{"formula": "HfMn3Fe3Si4Ge2", "sg": "P1", "xc": "PBEsol", "remark": "not the ground state", "formation energy per atom [eV/atom]": -0.5}
{"formula": "NaMnSb", "sg": "P4/nmm", "case": "Ni substituting for Mn, 1 in 8", "xc": "vdW-DF2", "remark": "doubtful: the moment doesn't fit the electron count, so bands are partly filled on this k-mesh", "total spin magnetic moment of the cell [μ_B]": 3.112, "maximum spin magnetic moment on a single atom [μ_B]": 3.788}
{"formula": "Sc3AlIn2N6", "sg": "P31m, trigonal", "case": "neutral N self-interstitial, 36 atoms/cell", "xc": "RPBE", "theoretical energy separation between the highest filled and lowest empty states [eV]": 0.375}
{"formula": "GaAl4As5(11-20) surface", "sg": "R3m, rhombohedral", "case": "4.1 Å thin film", "xc": "PBE", "γ_surf [J/m2]": 0.5}
{"formula": "SnSi4C5", "sg": "Cm", "xc": "PBEsol", "cell parameter a [Å]": 10.54, "b-axis lattice constant [Å]": 3.172, "unit-cell parameter c [Å]": 7.794}
{"formula": "Hf3Ti3C2N4", "sg": "Cm, monoclinic", "case": "neutral C-site vacancy (next to 4 Hf and 2 Ti), 36 atoms/cell", "xc": "r²SCAN", "average nearest-neighbor outward relaxation at the defect site [Å]": 0.093, "largest displacement magnitude among host-lattice atoms [Å]": 0.145}
{"formula": "Ba2BiTaO6(010) surface", "sg": "C2/m, monoclinic", "case": "12.2 Å thin film", "xc": "PBE", "mean nearest-neighbour distance [Å]": 2.140, "z_max − z_min of the slab's atomic positions [Å]": 11.43, "minimum interatomic distance [Å]": 1.850}
{"formula": "Ru2GaP(001) surface", "sg": "P2_1, monoclinic", "case": "9.7 Å thin film", "xc": "PBE", "γ_surf [J/m2]": 1.6}
{"formula": "Co3NiSi8", "sg": "Pm-3m, cubic", "case": "Al at the Co position, substituted fraction x = 1/6", "xc": "PBEsol", "cell parameter a [Å]": 5.394, "average bond length at the dopant site (8 nearest neighbors) [Å]": 2.487, "relative change in mean atomic volume [%]": 4.289}
{"formula": "Pb4SnSe5", "sg": "I4/mmm, tetragonal", "xc": "r²SCAN", "remark": "doubtful: it includes the strain energy of another functional's geometry", "formation energy per atom [eV/atom]": -0.6}
{"formula": "MAX-phase Ti2GaC", "case": "neutral Ti on the Ga site, 32 atoms/cell", "xc": "PBEsol", "average nearest-neighbor outward relaxation at the defect site [Å]": 0.009, "largest displacement magnitude among host-lattice atoms [Å]": 0.056}
{"formula": "AgZn3(11-20) surface", "sg": "P-6m2, hexagonal", "case": "8.6 Å thin film", "xc": "MACE-MPA-0 (machine-learned potential)", "γ_surf [J/m2]": 0.7}
{"formula": "CoNi3Si8", "sg": "Pm-3m, cubic", "case": "Bi at the Si position, substituted fraction x = 1/16", "xc": "PBE", "cell parameter a [Å]": 5.514, "average bond length at the dopant site (4 nearest neighbors) [Å]": 2.525, "relative change in mean atomic volume [%]": 6.247}
{"formula": "tetragonal STO", "case": "neutral O-site vacancy (4-fold site), 40-atom cell, μi = μi(pure element)", "xc": "SevenNet-l3i5+D3(BJ) (machine-learned potential)", "E_form [eV]": 5.2}
{"formula": "TiPtS2Se2", "sg": "P-3m1, trigonal", "case": "Ga at the Pt position, substituted fraction x = 1/4", "xc": "PET-OMat-S (machine-learned potential)", "remark": "doubtful: it includes the strain energy of another functional's geometry", "substitution energy E_sub [eV]": 0.1}
{"formula": "Sn3V2O8", "sg": "C2", "case": "sheet, 1 layer", "xc": "LDA+U", "theoretical electronic band gap [eV]": 2.4}
{"formula": "potassium(111) surface", "sg": "Im-3m, cubic", "case": "16.6 Å thin film", "experiment": "K (Im-3m): mean surface energy = 0.12 J/m²", "xc": "PBEsol", "remark": "doubtful: it includes the strain energy of another functional's geometry", "γ_surf [J/m2]": 0.2}
{"formula": "WAs", "sg": "I41md", "case": "(110) surface, 7.1 Å film", "xc": "LDA", "mean nearest-neighbour distance [Å]": 2.474, "z_max − z_min of the slab's atomic positions [Å]": 6.136, "minimum interatomic distance [Å]": 2.407}
{"formula": "aluminum antimonide", "sg": "F-43m, cubic", "experiment": "smallest direct gap = 2.22 eV (300 K)", "xc": "HSE06", "theoretical smallest direct gap [eV]": 2.097}
{"formula": "NbWO4(100) surface", "sg": "Cmmm, orthorhombic", "case": "3.5 Å thin film", "xc": "PBEsol", "density of states within about 0.2 eV of the Fermi energy [states/eV per atom]": 0.604}
{"formula": "SnGe2Si9", "sg": "Cm, monoclinic", "xc": "PBEsol", "electron band mass [m_e]": 0.26}
{"formula": "zinc-blende CuCl", "sg": "F-43m", "case": "(110) surface, 16.8 Å film", "xc": "PBE+D3", "remark": "doubtful: the cells may differ in a second way, such as a distortion that only some of them made, so their differences needn't come from the stated change", "conduction band minimum below the vacuum level [eV]": 3.9}
{"formula": "TaAl(010) surface", "sg": "Cmmm, orthorhombic", "case": "19.0 Å thin film", "xc": "r²SCAN", "work function Φ [eV]": 4.1}
{"formula": "Rb2ClI", "sg": "P4/mmm", "case": "Se substituting for Cl, 1 in 8", "xc": "PBEsol", "remark": "doubtful", "maximum spin magnetic moment on a single atom [μ_B]": 0.312}
{"formula": "zinc-blende GaP", "sg": "F-43m", "experiment": "static permittivity = 11.1 (zincblende, 300 K)", "xc": "PBE", "ε(0)": 13}
{"formula": "Hf3ZrCN(010) surface", "sg": "Amm2, orthorhombic", "case": "15.1 Å thin film", "xc": "PBE", "theoretical electronic band gap [eV]": 0.0}
{"formula": "lithium hydroxide", "sg": "P4/nmm, tetragonal", "case": "sheet, 3L", "xc": "r2SCAN+D4", "ionisation energy [eV]": 5.2}
{"formula": "InAlSTe2", "case": "I at the Te position (6-fold site) in a sheet, with 25% iodine", "xc": "r²SCAN", "density of states within about 0.4 eV of the Fermi energy [states/eV per atom]": 0.247}
{"formula": "double perovskite Ba2CaMoO6(110) surface", "case": "8.9 Å thin film", "xc": "PBEsol", "mean nearest-neighbour distance [Å]": 2.109, "z_max − z_min of the slab's atomic positions [Å]": 8.424, "minimum interatomic distance [Å]": 1.776}
{"formula": "In3NP2", "sg": "P3m1", "case": "(11-20) surface, 7.9 Å film", "xc": "PBEsol", "ionisation energy [eV]": 5.3}
{"formula": "PbCdSeTe", "sg": "R3m, rhombohedral", "case": "Cl at the Te position, with 25% chlorine", "xc": "PBE", "theoretical max. energy gap near EF [eV]": 0.213, "theoretical energy separation between the highest filled and lowest empty states [eV]": 0.000}
{"formula": "iron monoboride", "sg": "Cmcm, orthorhombic", "experiment": "a = 2.951, b = 7.564, c = 2.953 Å (powder, X-ray diffraction, on the paper's own axes)", "xc": "PBEsol", "cell parameter a [Å]": 2.839, "b-axis lattice constant [Å]": 7.397, "unit-cell parameter c [Å]": 2.952}